Calculated properties

With N12, we obtain for ordered Mg0.75Zn0.25O in Pm-3m, No. 221 (+2% isotropic strain within the (001) plane) a cell volume per atom of 9 Å3/atom.
Calculations on ScIn2AlN4 in P2/m with MACE-MPA-0 (machine-learned potential) yield a cell volume per atom of 12 Å3/atom.
Calculations on AlGaInN3 in Cm, No. 8 with PET-OMAD-S (machine-learned potential) yield a cell volume per atom of 12 Å3/atom.
Calculations on AsAuC2Hf4 in P-6m2, No. 187 with SCAN yield a cell volume per atom of 16 Å3/atom.
Calculations on AlAsIn2P2 in P-3m1, No. 164 with r2SCAN yield a cell volume per atom of 20 Å3/atom.
With r2SCAN+SOC, we obtain for Cu4LaRh2 in I4/mmm, No. 139 a cell volume per atom of 15 Å3/atom.
With HSE06, we obtain for ScRhNiZn in F-43m a cell volume per atom of 14 Å3/atom.
With PBEsol, we obtain for MgInBr2Cl in P4/mmm a cell volume per atom of 27 Å3/atom.
With BEEF-vdW, we obtain for SiTe4Tl2Zn in I-42m, No. 121 a cell volume per atom of 33 Å3/atom.
With PBEsol, we obtain for AlAs3Ga3N in Pmm2, No. 25 a cell volume per atom of 19 Å3/atom.
With r2SCAN, we obtain for HRb3Te in Pm-3m, No. 221 a cell volume per atom of 35 Å3/atom.
With HSEsol+SOC, we obtain for CSiV2 in Pmn2_1, No. 31 a cell volume per atom of 11 Å3/atom.
With PBEsol, we obtain for Cd3STe3Zn in R3m, No. 160 a cell volume per atom of 30 Å3/atom.
Calculations on B3AlP3As in Amm2 (at 3 GPa) with MACE-MPA-0 (machine-learned potential) yield a cell volume per atom of 14 Å3/atom.
With HSE06, we obtain for ordered ZrSi0.5Ge0.5 in Pmn2_1, No. 31 a cell volume per atom of 18 Å3/atom.
Calculations on CNNb2Ta2 in P3m1, No. 156 (+2% isotropic strain within the (0001) plane) with r2SCAN+SOC yield a cell volume per atom of 14 Å3/atom.
Calculations on Rh3Zn in Pmmm with HISS yield a cell volume per atom of 13 Å3/atom.
Experimentally, unstrained O2Sn (P42/mnm) has a volume of 11.92 Å³/atom (diffraction). Calculations on rutile O2Sn (uniaxially strained by +1.6% along [110]) with BEEF-vdW yield a cell volume per atom of 13 Å3/atom.
With PBEsol, we obtain for Au3S3TaTe in R3m, No. 160 a cell volume per atom of 26 Å3/atom.
Calculations on PbSSe2Sn2 in P-3m1, No. 164 with PBEsol yield a cell volume per atom of 26 Å3/atom.
With MACE-MPA-0 (machine-learned potential), we obtain for Ni2PtY3 in P4/mmm, No. 123 a cell volume per atom of 20 Å3/atom.
Calculations on CoAl7 in P2/m with HSEsol+SOC yield a cell volume per atom of 15 Å3/atom.
Calculations on Al2Nb2Zr in P4/mbm, No. 127 with r2SCAN yield a cell volume per atom of 18 Å3/atom.
With r2SCAN, we obtain for F6NbZn in P312, No. 149 (+0.8% isotropic strain within the (0001) plane) a cell volume per atom of 13 Å3/atom.